compound; space group; case; expt.; method; bulk elastic modulus [GPa]
orthorhombic MnMoZr; No. 74; -; -; DFT (r2SCAN); 149
orthorhombic Cd2PdCa; No. 62; -; -; DFT (r2SCAN); 65
orthorhombic Hf3CSb; No. 63; -; -; DFT (r2SCAN); 153
orthorhombic InRh2Y2; No. 71; -; -; DFT (r2SCAN); 109
cubic erbium titanate; No. 227; -; bulk modulus = 220 GPa (cubic pyrochlore, powder, high-pressure XRD equation of state); DFT (r2SCAN); 211
monoclinic ordered LiTe0.5S1.5; No. 14; -; -; r2SCAN+rVV10; 29
stannite SnBeCu2S4; -; -; -; DFT (r2SCAN); 82
Zr3Nb2Ge3; P63/mcm; -; -; DFT (r2SCAN); 148
tetragonal Nb7CrSi8O32; No. 121; -; -; DFT (r2SCAN); 224
V2CAs MAX phase; -; -; -; DFT (r2SCAN); 215
cubic TlHo3; No. 221; -; -; DFT (r2SCAN); 53
tetragonal CdY2; No. 139; -; -; r2SCAN+rVV10; 53
cubic InPd2Tm; No. 225; -; -; DFT (r2SCAN); 122
Ti4V3Mn5; Amm2; -; -; DFT (r2SCAN); 110
tetragonal SnBe2SiAs4; No. 82; -; -; r2SCAN+rVV10; 77
rhombohedral ScSbS3; No. 166; -; -; r2SCAN+D4; 35
Mg3Au6Zn; P21/m; -; -; DFT (r2SCAN); 106
trigonal CrAg2O2; No. 164; -; -; DFT (r2SCAN); 141
orthorhombic LaSi2P6; No. 36; -; -; DFT (r2SCAN); 65
trigonal MnPbTeO6; No. 149; -; -; r2SCAN+U; 111
hexagonal Ti5Sb3N; No. 193; -; -; DFT (r2SCAN); 120
tetragonal Ga3Cu2Zr2; No. 139; -; -; DFT (r2SCAN); 113
orthorhombic Sn15AlCu48; No. 42; -; -; DFT (r2SCAN); 125
orthorhombic rubidium cadmium chloride; No. 62; -; -; r2SCAN+rVV10; 25
Hf5Si4; P41212; -; -; DFT-PBEsol; 155
trigonal SrLi2Se2; No. 164; -; -; r2SCAN+rVV10; 40
TaGe; P213; -; -; DFT (LDA); 199
monoclinic Ni5Mo; No. 12; -; -; DFT (r2SCAN); 243
KYGeS4; P21; -; -; DFT (r2SCAN); 26
orthorhombic CdErCsTe3; No. 63; -; -; DFT (r2SCAN); 20
Ba24Hf5ReO36; P-3; -; -; DFT (r2SCAN); 84
Cr3C2; Cmcm; no spin; Cr3C2 (Pnma): bulk modulus = 292 GPa (powder, synchrotron XRD in a diamond anvil cell to 44.5 GPa); DFT (r2SCAN); 327